According to PBE, YbTlSSe (space group R3m) (remark: 4f levels left out) has a calculated bandgap energy of 0.00 eV.
According to PBE+D3(BJ), a neutral Ga-on-In antisite in InGaS2 (space group P-6m2) (32-atom cell) has an avg. 1NN radial relaxation around the defect (+ outward, − inward) of -0.134 Å and a largest displacement of a host atom of 0.189 Å.
At the LDA level, N-site C in cubic Ge3N4 (space group I-43d) (with 3.12% carbon) shows a total magnetization of the cell of 1 μB and a maximum spin magnetic moment on a single atom of 0.229 μB.
According to PBE+D3(BJ), Se-site Te (site 4 of 4) in trigonal ordered In0.75Ga0.25Se (space group P3m1) (substitution level 1/16) has an a of 3.973 Å, a lattice parameter c of 16.62 Å, an average distance from the dopant site to its 3 nearest neighbors of 2.795 Å and a relative change in volume per atom of 1.366 %.
At the HSE06@PBE level, a sheet of GaS (space group P63mc) (3 layers) shows a calculated direct band gap of 2.840 eV. In the lab, bulk GaS (P63/mmc) shows a smallest direct gap of 2.79 eV (powder, diffuse reflectance).
At the r2SCAN level, a (11-20) slab of rhombohedral CdSiCTe (space group R3m) (film 3.9 angstroms in thickness) shows a conduction band minimum below the vacuum level of 3.89 eV.
According to PBE+D3(BJ), a neutral S monovacancy (site 6 of 7) in monoclinic ordered SnS1.75Se0.25 (space group Pm) (24-atom host supercell) has an avg. 1NN radial relaxation around the defect (+ outward, − inward) of 0.008 Å and a largest displacement of a host atom of 0.682 Å.
At the PBE level, an ultrathin sheet of CaH2O2 shows a valence band maximum below the vacuum level of 4.90 eV.
According to PBE, a (100) slab of orthorhombic CoAl (space group Pmmn) (film 8.0 angstroms in thickness) has an E_surf of 1.92 J m⁻².
At the r2SCAN level, monoclinic LaFe2Ir2As12 (space group C2/m) shows a density of states within about 0.4 eV of the Fermi energy of 0.278 states/eV per atom.
At the revTPSS level, neutral interstitial Li in tetragonal Pb2SnTiO6 (space group P4mm) (30-atom cell, chemical potentials of the pure elements) (remark: doubtful: it includes the strain energy of another functional's geometry) shows a formation energy E_f of 0.06 eV.
At the WC level, a neutral N monovacancy in δ-WN (space group P-6m2) (36-atom supercell, W-rich conditions) (remark: doubtful: it includes the strain energy of another functional's geometry) shows a formation energy E_f of -0.42 eV.
According to PBE, a (11-20) slab of rhombohedral IrCuAl4 (space group R-3m) (film 8.3 angstroms in thickness) has a mean NN distance of 2.478 Å, a slab thickness d between the centres of the outermost atoms of 6.127 Å and a closest atom–atom distance of 2.453 Å.
At the PBEsol level, a (0001) slab of hexagonal WPb2 (space group P6_222) (film 10.1 angstroms in thickness) (remark: doubtful: it includes the strain energy of another functional's geometry) shows an E_surf of 0.73 J m⁻².
According to BLYP, a neutral S monovacancy in rhombohedral CuInSSe (space group R3m) (28-atom cell, chemical potentials of the pure elements) (remark: doubtful: it includes the strain energy of another functional's geometry) has a formation energy E_f of 0.45 eV.
According to r2SCAN, As-site Pb (8-fold site) in tetragonal Hf2SiAs3 (space group P-4m2) (substitution level 1/12) has an a of 3.678 Å, a lattice parameter c of 8.214 Å, an average distance from the dopant site to its 8 nearest neighbors of 2.801 Å and a relative change in volume per atom of 2.558 %.